DFT-HSE06 run on Ga2Te3 (space group Cc) finished: V/N = 32.1 Å3/atom
MACE-MPA-0+D3(BJ) (machine-learned potential) run on CuK4P2S8 (space group P-1) finished: V/N = 25.0 Å3/atom
DFT-HSE06 run on AgBiIn2NiSb (space group C2) finished: V/N = 21.9 Å3/atom
MACE-MPA-0 (machine-learned potential) run on Sr4MgAg (space group P4/mmm) finished: V/N = 40.8 Å3/atom
HISS run on SrYAgSe3 (space group Cmcm) finished: V/N = 25.7 Å3/atom
DFT-r2SCAN run on MoFe2Ni (space group P4/mmm), at 2.5 GPa (remark: doubtful) finished: V/N = 11.8 Å3/atom
GAM run on ZnO (space group P63/m) finished: V/N = 15.3 Å3/atom; vs expt.: ZnO (P63mc): volume 11.90 Å³/atom (298 K, diffraction)
PET-OMAD-S (machine-learned potential) run on ScSi2 (space group P21/m) finished: V/N = 16.2 Å3/atom; vs expt.: ScSi2 (P6/mmm): volume 15.02 Å³/atom (diffraction)
DFT-HSE06 run on Ag2LiSbTe4 (space group I-42m) finished: V/N = 33.5 Å3/atom
DFT-PBEsol run on As2O3 (space group P31c), at p = 7.5 GPa finished: V/N = 11.7 Å3/atom; vs expt.: As2O3 (P21/c) at ambient pressure: volume 16.56 Å³/atom (diffraction)
HSE03 run on InNTi2 (space group R-3m) finished: V/N = 14.2 Å3/atom
DFT (LDA) run on CrFeIr2 (space group I-4m2) finished: V/N = 12.2 Å3/atom
DFT-HSE06 run on ordered Rb0.5Na0.5IO3 (space group Pm) finished: V/N = 19.2 Å3/atom
PET-OMat-S (machine-learned potential) run on CdGeN2 (space group I-42d), biaxial ε∥ = +0.8%, (001) plane finished: V/N = 13.6 Å3/atom
WC run on AlRu2Sc3 (space group P4/mmm) finished: V/N = 17.1 Å3/atom
DFT-PBEsol run on CuGa2Pt (space group I-4m2) finished: V/N = 13.9 Å3/atom